DFT results

GFN1-xTB (tight binding) predicts that In2GaAlN4 (P3m1) ((0001) biaxial strain, ε = -1.6%) has a volume of 14.6 Å³ per atom.
PBE+D3(BJ) predicts that ZrSnTe4 (P2/m) (uniaxial [001] strain of +1%) has a volume of 30.6 Å³ per atom.
LDA gives SnGeSi4 (P3m1) (uniaxial [1-100] strain of +0.75%) a calculated band gap of 0.16 eV.
PET-OMAD-S (machine-learned potential) predicts that a two-dimensional (2D) nanosheet of indium monotelluride (in-plane ε_xx = ε_yy = +2%) (remark: without LO-TO splitting) has a highest zone-center phonon frequency of 195 cm⁻¹.
PET-MAD-S 1.6 (machine-learned potential) gives Nb4CAs3 (P3m1) a bulk modulus of 177 GPa.
LDA predicts that Cu4SnSiO8 (P2/m) (+3% biaxial strain in the (001) plane, other dimensions held) (remark: doubtful: the average over energy may be far from the value at the Fermi level itself, and can even change the other way) has a density of states within about 0.4 eV of the Fermi level of 0.585 states/eV per atom.
r²SCAN gives K4CdP2 (R-3m) (uniaxial [11-20] strain of +1.6%) (remark: doubtful) a mean electronic relative permittivity of 4.461 and a long-wavelength refractive index (mean over directions) of 2.112.
optB88-vdW predicts that Sr2ZrHfO6 (P4/mmm) has a calculated smallest direct gap of 3.838 eV.
Experimentally, LiBr (Fm-3m) has a volume of 20.81 Å³/atom (diffraction). SevenNet-0+D3(BJ) (machine-learned potential) predicts that rock-salt lithium bromide has a volume of 19.3 Å³ per atom.
PBEsol predicts that a two-dimensional (2D) nanosheet of SnSSe (remark: doubtful) has an ionization potential of 6.12 eV.
HSEsol predicts that Na12Au2CuAgO8 (Amm2) (-3% biaxial strain in the (001) plane) has a calculated band gap of 3.03 eV.
MACE-MPA-0 (machine-learned potential) predicts that SiGe (Iba2) ((001) biaxial strain, ε = +1.2%) has an energy relative to the unstrained cell of 2.401 meV/atom and a mean in-plane stress, positive in tension of 1.596 GPa.
r²SCAN predicts that NbWTi2O8 (Pm) (-1.5% biaxial strain in the (001) plane) has a volume of 10.8 Å³ per atom.
Experimentally, NaBr (Fm-3m) has an electronic permittivity of 2.62 (NaCl structure, square of refractive index) and a refractive index of 1.641 (NaCl type, at 589 nm, 291 K). AM05 predicts that rock-salt NaBr (Fm-3m) has a mean electronic relative permittivity of 2.837, a long-wavelength refractive index (mean over directions) of 1.684 and a birefringence (extraordinary less ordinary index) of 0.000.
MACE-MPA-0 (machine-learned potential) predicts that PbCl2 (Fm-3m) (-3% uniaxial strain along [110]) has an energy relative to the unstrained cell of 1.929 meV/atom and a uniaxial stress, positive in tension of -0.693 GPa.
PET-OMat-S (machine-learned potential) gives Mn3Ni (Pm-3m) a bulk modulus of 160 GPa.